Simulation summary

As measured, BiNiO3 (triclinic distorted perovskite, P-1) has a band gap of 1.1 eV (powder, soft X-ray emission and absorption). orthorhombic BiNiO3 (space group Pnma) was studied in DFT (PBE), where its computed band gap equals 0.0 eV.